With r2SCAN, we obtain for LiIrGa2 in No. 225 an average volume per atom of 13.7 Å^3/atom. As measured, it has a volume of 13.53 Å³/atom (diffraction).

Calculations on Sm2Pt2Sb in No. 127 with PBE yield an average volume per atom of 23.5 Å^3/atom.

Calculations on TlBiXeO2 in No. 63 with r²SCAN+rVV10 yield an average volume per atom of 28.4 Å^3/atom.

With r²SCAN+rVV10, we obtain for BaBi2O6 in No. 162 an average volume per atom of 17.2 Å^3/atom.

Calculations on TlTe2 in No. 164 with r²SCAN+rVV10 yield an average volume per atom of 31.2 Å^3/atom.

With r²SCAN+rVV10, we obtain for KBe2F5 in No. 157 an average volume per atom of 11.9 Å^3/atom.

With r²SCAN+D4, we obtain for Te18Cl2 in No. 5 an average volume per atom of 36.7 Å^3/atom.

With r2SCAN, we obtain for Li2Pt in No. 194 an average volume per atom of 13.4 Å^3/atom. In the lab, Li2Pt (P6/mmm) shows a volume of 13.46 Å³/atom (diffraction).

Calculations on LuAuGe in No. 186 with r2SCAN yield an average volume per atom of 21.3 Å^3/atom.

With B3LYP, we obtain for FeS2O6F2 in No. 5 an average volume per atom of 14.4 Å^3/atom.

With r²SCAN+D4, we obtain for AsCl9 in No. 2 an average volume per atom of 29.4 Å^3/atom.

Calculations on Cd2SnSe4 in No. 1 with r²SCAN+rVV10 yield an average volume per atom of 28.5 Å^3/atom.

Calculations on mazorite (Ba3(PO4)2) with r²SCAN+rVV10 yield an average volume per atom of 14.5 Å^3/atom. Experiment gives it a volume of 14.64 Å³/atom (diffraction).

Calculations on LiMg2InSe4 in Pmn21 with r²SCAN+rVV10 yield an average volume per atom of 26.0 Å^3/atom.

Calculations on CsZnAs in No. 194 with r2SCAN yield an average volume per atom of 30.8 Å^3/atom.

Calculations on Fe4AlGe3 in R3 with r2SCAN yield an average volume per atom of 12.9 Å^3/atom.

Calculations on CsLuO2 in No. 166 with r2SCAN yield an average volume per atom of 17.8 Å^3/atom.

Calculations on EuMnSi in P63/mmc with r2SCAN yield an average volume per atom of 22.4 Å^3/atom.

With r2SCAN, we obtain for tetragonal BaO2 an average volume per atom of 16.6 Å^3/atom. When BaO2 (I4/mmm) is measured, the volume is 16.33 Å³/atom (diffraction).

Calculations on BaCrTiF7 in No. 9 with r2SCAN yield an average volume per atom of 14.1 Å^3/atom.

Calculations on Rb4ZnCrSe4 in No. 67 with PBE yield an average volume per atom of 33.7 Å^3/atom.

With r2SCAN, we obtain for CoMn2NbO6 in No. 146 an average volume per atom of 10.8 Å^3/atom.

With r²SCAN+rVV10, we obtain for LiMnP in P4/nmm an average volume per atom of 15.9 Å^3/atom.

Calculations on TiFeAs in No. 189 with r²SCAN+rVV10 yield an average volume per atom of 13.8 Å^3/atom.